Calculated properties

[r²SCAN] half-Heusler MnPtSn (space group F-43m): magnetisation = 0.77 T, size of the spin polarisation at Fermi level = 26 %, lead of parallel spins over the best other order = 8 meV per magnetic atom [experiment: net moment = 1.14 μB/atom]